Simulation summary

Formula & Symmetry & Case & Method & Remark & Calculated VBM–CBM gap [eV] & experiment \\
\hline
Al5Cu2 & R-3m & - & GGA-PBEsol & - & 0.0 & - \\
HfSe10Sn4 & P-3m1 & +1.5% biaxial strain in the (0001) plane & HSE06@PBE & - & 1.2 & - \\
Cu4NiZn2 & R3m & on the lattice of NiAg2Cu4 & r²SCAN & - & 0.0 & - \\
AsIn3Sb2 & Cm & +1.6% uniaxial strain along [010] & SG4 & - & 0.0 & - \\
SiC (carborundum) & P3m1 & +2% biaxial strain in the (11-20) plane, other dimensions held & revTPSS & - & 1.5 & unstrained SiC (phase not stated): band gap = 2.86 eV (298 K, one of two polymorphs) \\
BaSnO3 & R-3 & at 10 GPa & HSE & - & 4.8 & BaSnO3 (cubic perovskite, Pm-3m) at ambient pressure: band gap = 3.17 eV (single crystal, 5 K, optical absorption) \\
TaAsSe & P4/nmm & - & HSE & - & 0.0 & - \\
Hf5Mo2 & I4/mmm & - & HISS & - & 0.0 & - \\
double perovskite Cs2AgAsCl6 & Fm-3m & on the lattice of Cs2AgSbCl6 & evGW0@r2SCAN & - & 2.7 & - \\
TaP (tantalum monophosphide) & I41md & -1% uniaxial strain along [001] & GGA-PBEsol & - & 0.0 & unstrained TaP (I41md): band gap = 0 eV (metallic, no gap) \\
Ag6AsPO8 & R3 & - & HSE & doubtful & 1.5 & - \\
GeO5PbTi & C2/c & - & TPSSh & - & 2.8 & - \\
BiSb3SeTe5 & - & sheet & DFT-LDA & - & 0.7 & - \\
MgZnSiAl2 & I4mm & +3% uniaxial strain along [110], other dimensions held & vdW-DF2 & - & 0.0 & - \\
IrNi4W & F-43m & -1% biaxial strain in the (001) plane & optB88-vdW & - & 0.0 & - \\
NaSbTe2 & Amm2 & P1 order with 50% unlike pairs & DFT-LDA & - & 0.5 & NaSbTe2 (alloy, Fm-3m): band gap = 0.47 eV \\